Calculated properties

According to GGA-PBEsol, HfSiC₂ [P6₃mc] has a cell volume per atom of 13.0 Å^3/atom.

According to PET-OMat-S (machine-learned potential), Rb₄NCl [C2/m] ((001)-plane biaxial strain: -2.4%) (remark: doubtful: it relaxed to a cell whose proportions differ from the given one's by over 8%) has a cell volume per atom of 50.9 Å^3/atom.

According to r²SCAN, Cd₃S₂Se [P-3m1] ((10-10)-plane biaxial strain: +1%) (remark: doubtful: it includes the strain energy of another functional's geometry) has a ΔE vs. the undeformed cell of -0.756 meV atom⁻¹.

At the PBE+D3(BJ) level, InAlO₂ [P4/mmm] shows a cell volume per atom of 14.2 Å^3/atom.

According to GGA-PBE, zircon LuVO₄ has an electron band mass of 1.16 m_e.

At the PET-OMat-S (machine-learned potential) level, HfVN₂ [P-6m2] (remark: without LO-TO splitting) shows a highest optical phonon frequency at Γ of 651 cm-1.

At the GGA-PBEsol level, Ca₂ZrGeO₆ [Amm2] shows a cell volume per atom of 12.8 Å^3/atom.

According to r²SCAN, L1₁-ordered PtCu (+1% biaxial strain in (0001), no Poisson relaxation) (remark: doubtful) has a D(E) averaged from about 0.2 eV below to about 0.2 eV above E_F of 0.403 states/eV per atom.

According to PET-OMat-S (machine-learned potential), TaNbN₂ [P3m1] has a cell volume per atom of 13.4 Å^3/atom.

At the GFN1-xTB (tight binding) level, Ga₅AlNAs₅ [Pm] shows a compression modulus of 61 GPa.

According to GGA-PBEsol, alpha-HScO₂ [Pnma] (remark: without LO-TO splitting) has a highest optical phonon frequency at Γ of 2898 cm-1.

At the TPSS level, delta-TaN shows a D(E) averaged from about 0.2 eV below to about 0.2 eV above E_F of 0.418 states/eV per atom.

According to GGA-PBEsol, argutite (GeO₂) (at a pressure of 12 GPa) has a computed energy gap of 2.15 eV. In the lab, GeO2 (rutile, P42/mnm) at ambient pressure shows a band gap of 4.6 eV.

At the GGA-PBE level, Dy₃Co₂PtIn₃ [P-62m] shows a unit-cell parameter a of 7.392 Å and a cell parameter along the c axis of 3.966 Å.

At the PBE+D3(BJ) level, SiO₂ [P4₁2₁2] (at a pressure of 4 GPa) shows a cell volume per atom of 11.9 Å^3/atom. Experimentally, SiO2 (P41212) at ambient pressure has a volume of 14.11 Å³/atom (10 K, diffraction).

At the GGA-PBEsol level, MgZnS₂ [R3m] shows a G_H of 24.00 GPa, a Young's modulus (Voigt–Reuss–Hill average) of 64.34 GPa, a C11 of 107.1 GPa, a C12 of 49.49 GPa and a C13 of 43.35 GPa.